According to SCAN0, ZnIn<sub>2</sub>S<sub>2</sub>Se<sub>2</sub> (P1, triclinic) (P = 2 GPa) has a calculated E<sub>g</sub>^dir of 3.122 eV. At the hybrid DFT (HSE06) level, ZnTiN<sub>2</sub> (I-42d, tetragonal) (ε<sub>biax</sub> = +4.5% in the (001) plane) shows a calculated E<sub>g</sub>^dir of 3.535 eV. According to HSE12s, BiGaSe<sub>2</sub>Te (P2<sub>1</sub>/m, monoclinic) (P = 3 GPa) has a calculated E<sub>g</sub>^dir of 0.727 eV. According to TASK, CuAl<sub>2</sub>AsS<sub>2</sub> (I-4m2, tetragonal) has a calculated E<sub>g</sub>^dir of 2.064 eV. According to AM05, Sn<sub>6</sub>SiO<sub>8</sub> (F-43m, cubic) (under +2.25% shear between [110] and [001]) has a calculated E<sub>g</sub>^dir of 1.972 eV. At the hybrid DFT (HSE06) level, CsSrF3 (R3c) (on the lattice of CsBaF3) shows a calculated E<sub>g</sub>^dir of 7.688 eV. At the HISS level, InGa<sub>2</sub>P<sub>2</sub>Sb (Cm, monoclinic) shows a calculated E<sub>g</sub>^dir of 1.519 eV. At the GW (G0W0@PBEsol) level, In<sub>4</sub>Al<sub>3</sub>P<sub>6</sub>Sb (Cm, monoclinic) (under +1.5% shear between [001] and [010]) shows a calculated E<sub>g</sub>^dir of 1.682 eV. According to DFT (PBEsol), Pb<sub>2</sub>Zn<sub>3</sub>STe<sub>4</sub> (R3m, rhombohedral) has a calculated E<sub>g</sub>^dir of 0.278 eV. According to hybrid DFT (HSE06), Ag<sub>2</sub>CdSiSe<sub>4</sub> (I-42m, tetragonal) (under uniaxial strain of -0.5% in the [001] direction) has a calculated E<sub>g</sub>^dir of 1.432 eV, an elastic strain energy of 0.065 meV atom⁻¹ and a tension-positive uniaxial stress of -0.163 GPa. According to DD-PBE0, LiZrIrPb (F-43m, cubic) (keeping the LiZrIrSn lattice) has a calculated E<sub>g</sub>^dir of 2.230 eV. At the HSEsol level, Cs<sub>3</sub>Br<sub>2</sub>I (P-3m1, trigonal) (keeping the Cs<sub>3</sub>Cl<sub>2</sub>I lattice) shows a calculated E<sub>g</sub>^dir of 4.915 eV. At the TPSS level, CaIrO3-type MgGeO<sub>3</sub> (ε<sub>biax</sub> = -0.5% in the (100) plane) shows a calculated E<sub>g</sub>^dir of 2.679 eV. When unstrained MgGeO3 (Pbca) is measured, the optical gap is 5.68 eV (polycrystal, 295 K, diffuse reflectance). According to DFT (PBEsol), GeSi<sub>3</sub> (I-42d, tetragonal) (under uniaxial strain of -1.5% in the [100] direction) has a calculated E<sub>g</sub>^dir of 0.468 eV. At the DFT (LDA) level, MgBi<sub>2</sub>Te<sub>4</sub> (R-3m, rhombohedral) (under +1.2% shear between [0001] and [1-100]) shows a calculated E<sub>g</sub>^dir of 0.390 eV. According to hybrid DFT (HSE06), In4PAs3 (Pm) has a calculated E<sub>g</sub>^dir of 0.648 eV.